{"formula": "KAuF4", "sg": "I4/mcm", "xc": "DFT (r2SCAN)", "formation energy ΔEcp relative to the most competing phases [meV per atom]": -109}
{"formula": "cubic La3GaO", "sg": "No. 221", "xc": "PBEsol, at 300 K with vibrations", "finite-temperature volume V at 300 K (DFT-PBEsol, vibrations included) [Å³ per atom]": 24.37}
{"formula": "rhombohedral NaSnTa2S4", "sg": "No. 166", "xc": "optB86b-vdW", "density ρ [g cm⁻³]": 6.78, "electronic density of states at the Fermi level N(EF) [per eV per atom]": 0.21}
{"formula": "hexagonal LiCuSn", "sg": "No. 194", "xc": "DFT-PBEsol", "atomic volume [Å³ per atom]": 16.4}
{"formula": "cubic Li6CoF8", "sg": "No. 225", "xc": "r2SCAN+U", "density ρ [g cm⁻³]": 3.08}
{"formula": "triclinic Hg2InSe3I", "sg": "No. 1", "xc": "r2SCAN+rVV10, averaged at 300 K", "average hole effective mass [m0]": 0.68}
{"formula": "monoclinic Hg2SO4 (mercurous sulphate)", "sg": "No. 13", "xc": "DFT (r2SCAN)", "computed band gap [eV]": 2.46}
{"formula": "Ba2BiI", "sg": "R-3m", "xc": "r2SCAN+rVV10", "formation enthalpy [eV atom⁻¹]": -1.58}
{"formula": "arsenopyrite-type FeSbS", "case": "temperature: 300, grain: 50", "xc": "Boltzmann equation in PET-MAD (on a structure that the potential relaxed and DFT didn't)", "phonon mean free path at 50% cumulative lattice thermal conductivity at 300 K (BTE, machine-learning potential) [nm]": 105.2, "average lattice thermal conductivity at 300 K for a grain size of 50 nm (BTE, machine-learning potential) [W/(m K)]": 6.3}
{"formula": "La2MnCrO6", "sg": "C2/m", "xc": "DFT (r2SCAN)", "remark": "or more", "largest principal value of the conduction-band effective mass tensor [m0]": 50}
{"formula": "orthorhombic Cs2O2 (caesium peroxide)", "sg": "No. 71", "xc": "DFT (r2SCAN)", "atomic volume [Å³ per atom]": 26.3, "observed": "volume 26.11 Å³/atom (diffraction)"}
{"formula": "orthorhombic Li2SiAs2", "sg": "No. 43", "xc": "DFT (r2SCAN)", "formation enthalpy [eV atom⁻¹]": -0.50}